GaBrCl2 (space group P1) / HSE06+D3 / theoretical E_g: 4.47 eV
Ge3Se4O2 (space group P1), +1.2% biaxial strain in the (010) plane / evGW0@PBEsol / theoretical E_g: 2.48 eV
MgBeSnPbP2As2 (space group P1) / DFT (PBEsol) (remark: doubtful: the gap is so narrow that the bands may be crossed or inverted) / theoretical E_g: 0.05 eV
CsBrF2 (space group R-3m), +1.5% biaxial strain in the (0001) plane, other dimensions held / vdW-DF-C09 / theoretical E_g: 2.76 eV
SrCaAu2Ga2 (space group P-3m1), -1.5% uniaxial strain along [1-100] / HSE06 hybrid DFT / theoretical E_g: 0.00 eV
In4S4TeSe (space group C2/m) / r2SCAN meta-GGA / theoretical E_g: 0.30 eV
ordered AlP0.75As0.25 (space group P-4m2), +2% biaxial strain in the (001) plane, other dimensions held / HSE06 hybrid DFT / theoretical E_g: 2.17 eV
Cu2ZnGeS4 (space group I-4), on the lattice of Cu2ZnSnS4 / r2SCAN meta-GGA / theoretical E_g: 0.73 eV; vs experiment: unstrained Cu2ZnGeS4 (kesterite, I-4): band gap 1.85 eV (direct)
Ba2RuH6 (space group Fm-3m) / revTPSS / theoretical E_g: 2.04 eV
BaSn2Ge2 (space group I4/mmm) / DFT (PBEsol) / theoretical E_g: 0.00 eV
LiFeSn2O6 (space group R3) / r2SCAN meta-GGA (remark: not the ground state) / theoretical E_g: 1.83 eV
pyrite-type PtN2, +0.8% biaxial strain in the (001) plane / GW (G₀W₀@r2SCAN) / theoretical E_g: 2.01 eV
MoGeSi (space group P4/mmm) / DFT-LDA / theoretical E_g: 0.00 eV
PdNi2In (space group P4/mmm) / BLYP / theoretical E_g: 0.00 eV
CoPtCu10 (space group C2/m), at 6 GPa / DFT (PBEsol) / theoretical E_g: 0.00 eV
rhombohedral GeTe / HSE06 hybrid DFT / theoretical E_g: 0.77 eV; vs experiment: band gap 0.6 eV (distorted rock salt)